DFT results

Experimentally, BPS4 (alloy, Ibam) has a band gap of 3.3 eV (UV-vis-NIR spectroscopy). With rev-vdW-DF2, we obtain for orthorhombic BPS4 in I222 a calculated direct band gap of 1.954 eV.

Calculations on cubic SnSiO4 in F-43m with DFT-LDA yield a formation energy per atom of -2.21 eV atom⁻¹.

As measured, unstrained Ga2O3 (α, R-3c) has a = 4.98, c = 13.43 Å and a density of 6.44 g/cm³ (X-ray density). Calculations on α-Ga2O3 (+1.2% uniaxial deformation along [11-20]) with DFT (PBEsol) yield a unit-cell edge length a of 5.003 Å, a length of lattice vector c of 13.42 Å, a volumetric mass density of 6.368 g cm⁻³, a nearest-neighbor distance averaged over all atoms of 1.931 Å, a shortest O nearest-neighbour distance of 1.930 Å and a maximum first-shell O–neighbour separation r_max of 2.093 Å.

With r2SCAN meta-GGA, we obtain for orthorhombic GaAlNSb in Pmm2 (remark: without LO-TO splitting) an ω_max(Γ) of 728 cm^-1.

With DFT-LDA, we obtain for hexagonal TiAs in P63/mmc (initial space group P63/mmc) an incompressibility of 139 GPa.

Calculations on hexagonal TiSiC2 in P63mc (biaxially strained by +3% in the (0001) plane) with DFT (PBEsol) yield a frequency of the lowest Γ-point optical mode (negative values denote imaginary frequencies) of 98.26 cm^-1.

Calculations on tetragonal TaRhCo2 in P4/mmm with SevenNet-0 (machine-learned potential) yield a VRH shear modulus G of 53.93 GPa, an E_VRH of 149.7 GPa, a c11 of 304.4 GPa, a c12 of 203.8 GPa, a c13 of 185.6 GPa and a c33 of 261.0 GPa.

With PW91, we obtain for rhombohedral Li2BiSbO6 in R3 (biaxially strained by +1.6% in the (0001) plane) a me* of 0.45 m0.

Experimentally, BaTiO3 (P4mm) has a formation enthalpy of -1659.8 kJ/mol (298 K). With DFT-LDA, we obtain for orthorhombic perovskite BaTiO3 a formation energy per atom of -3.48 eV atom⁻¹.

With PW91, we obtain for rhombohedral AlCu in R-3m (-1.2% uniaxial deformation along [0001]) (remark: without LO-TO splitting) an ω_max(Γ) of 323 cm^-1.

With r2SCAN meta-GGA, we obtain for HgZnS2 in P63mc a me* of 0.11 m0.

With GFN1-xTB (tight binding), we obtain for hexagonal GaB3N2P2 in P-6m2 (remark: doubtful: the gap is so narrow that the bands may be inverted) a me* of 1.22 m0.

With GFN1-xTB (tight binding), we obtain for CuPt-ordered GaAlAs2 a volume per atom of 22.8 A^3/atom.

Experimentally, CuO (C2/c) has a shear modulus of 47 GPa (polycrystal, measured elastic data extrapolated to full density) and a Young's modulus of 125 GPa (polycrystal, measured elastic data extrapolated to full density). Calculations on cubic CuO in F-43m with SevenNet-0 (machine-learned potential) yield a VRH shear modulus G of 17.34 GPa, an E_VRH of 49.79 GPa, a c11 of 138.9 GPa, a c12 of 123.2 GPa and a c44 of 29.23 GPa.

Calculations on rhombohedral LiZn5O3F5 in R3m with DFT (PBEsol) yield a volume per atom of 11.4 A^3/atom.

Calculations on Sn2N in I41/amd with DFT (PBEsol) yield a volume per atom of 18.0 A^3/atom.